Calculated properties

Calculations on Sr6TeS4Se (C2/m) (at 2 GPa) with DFT-HSE06 yield an a of 7.495 Å, a b of 12.97 Å, a lattice constant c of 7.491 Å, a mass density of 4.171 g/cm³, an average nearest-neighbor distance of 2.977 Å and a shortest S nearest-neighbour distance of 2.940 Å.

With DFT-r2SCAN, we obtain for cotunnite hafnia an a of 5.518 Å, a b of 3.300 Å, a lattice constant c of 6.438 Å, a mass density of 11.93 g/cm³, an average nearest-neighbor distance of 2.128 Å and a shortest Hf nearest-neighbour distance of 2.119 Å. As measured, HfO2 (phase not stated) has a density of 10.2 g/cm³.

Calculations on TiSiC₂ (P6₃mc) with DFT-r2SCAN yield an a of 3.184 Å, a lattice constant c of 10.68 Å, a mass density of 3.544 g/cm³, an average nearest-neighbor distance of 1.931 Å, a shortest Ti nearest-neighbour distance of 1.999 Å and a longest Ti–X distance (X = first-shell neighbor) of 2.079 Å.

With DFT-r2SCAN, we obtain for Sr₆In₂O (Fm3̄m) an a of 10.68 Å, a mass density of 4.209 g/cm³ and an average nearest-neighbor distance of 2.841 Å.

Calculations on K₂SnAs₂ (Ibam) (-0.8% [010] uniaxial strain) with DFT-HSE06 yield an a of 7.348 Å, a b of 13.37 Å, a lattice constant c of 6.948 Å, a mass density of 3.374 g/cm³, an average nearest-neighbor distance of 2.922 Å and a shortest K nearest-neighbour distance of 3.361 Å.

Calculations on Zr₃GeO₈ (I4̄2m) (+1.6% [001] uniaxial strain) with DFT-HSE06 yield an a of 4.988 Å, a lattice constant c of 10.62 Å, a mass density of 5.961 g/cm³, an average nearest-neighbor distance of 1.941 Å, a shortest Zr nearest-neighbour distance of 2.038 Å and a longest Zr–X distance (X = first-shell neighbor) of 2.221 Å. When unstrained Zr3GeO8 (I-42m) is measured, a = 5.005, c = 10.55 Å (neutron diffraction).

With DFT-r2SCAN, we obtain for SrCuO2 (Cmcm) (-1% uniaxial strain along [010]) an a of 3.408 Å, a b of 11.19 Å, a lattice constant c of 5.646 Å, a mass density of 5.653 g/cm³, an average nearest-neighbor distance of 2.099 Å and a shortest O nearest-neighbour distance of 1.930 Å. Experimentally, SrCuO2 (orthorhombic, zigzag Cu-O chains, Cmcm) has a = 3.574, b = 16.332, c = 3.911 Å (powder X-ray diffraction, on the paper's own axes). Experimentally, unstrained SrCuO2 (Cmcm) has a density of 5.32 g/cm³ (single crystal, X-ray density).

Calculations on CuAs₂O₆ (P1̄) (-2.4% [010] uniaxial strain) with HSE06+D3 yield an a of 4.706 Å, a b of 4.981 Å, a lattice constant c of 5.472 Å, a mass density of 4.088 g/cm³, an average nearest-neighbor distance of 1.732 Å and a shortest Cu nearest-neighbour distance of 1.889 Å.